{"compound": "MoSi", "space_group": "P2_13, no. 198", "method": "MACE-MPA-0 (machine-learned potential)", "volume [Å³ per atom]": 15}
{"compound": "Te", "space_group": "P3121", "system": "-1% uniaxial strain along [0001]", "method": "DFT (PBEsol)", "remark": "doubtful: it relaxed to a cell whose proportions differ from the given one's by over 8%", "volume [Å³ per atom]": 32, "measured": "unstrained Te (P3221): volume 33.77 Å³/atom (diffraction)"}
{"compound": "WMoSn", "space_group": "I4/mmm", "system": "-1% biaxial strain in the (001) plane", "method": "HSE12s", "volume [Å³ per atom]": 18}
{"compound": "BeGeTe4Zn", "space_group": "I-4, no. 82", "method": "WC", "volume [Å³ per atom]": 28}
{"compound": "HfP2V3", "space_group": "I4mm, no. 107", "system": "-0.75% biaxial strain in the (110) plane", "method": "HSE06 hybrid DFT", "volume [Å³ per atom]": 14}
{"compound": "Cs2KRbAg2P2", "space_group": "Pm", "method": "SevenNet-l3i5 (machine-learned potential)", "volume [Å³ per atom]": 34}
{"compound": "ScBr2I", "space_group": "C2/m", "method": "rVV10", "volume [Å³ per atom]": 33}
{"compound": "CoScZnZr", "space_group": "P4mm, no. 99", "method": "HSE06 hybrid DFT", "volume [Å³ per atom]": 18}
{"compound": "MoSSe", "space_group": "Cm", "method": "r2SCAN+rVV10", "volume [Å³ per atom]": 19}
{"compound": "Al3CuY2", "space_group": "Cm, no. 8", "method": "r2SCAN meta-GGA", "volume [Å³ per atom]": 20}
{"compound": "CoNiCu4", "space_group": "P4/mmm", "method": "DFT (PBEsol)", "volume [Å³ per atom]": 11}
{"compound": "CTiV", "space_group": "Cm, no. 8", "method": "PET-OMAD-S (machine-learned potential)", "volume [Å³ per atom]": 12}